## magnesium manganese niobium oxide Mg2Mn2Nb2O9 (P-3c1)
PBE+U results
largest spin moment on one atom: 4.590 μB

## Co-Ag compound CoAg (P-6m2), -2% strain applied along the [11-20] axis
PBE results
volume: 14.5 Å³ per atom

## In4AlP5 (R3m)
PET-MAD-S 1.6+D3(BJ) (machine-learned potential) results
volume: 24.3 Å³ per atom

## Sn4S5Se3 (P3m1), +3% biaxial strain parallel to (0001)
LDA (VWN) results
calculated band gap: 0.28 eV
measured: unstrained SnS1.25Se0.75 (alloy, P-3m1): optical gap = 1.71 eV (300 K, piezoreflectance)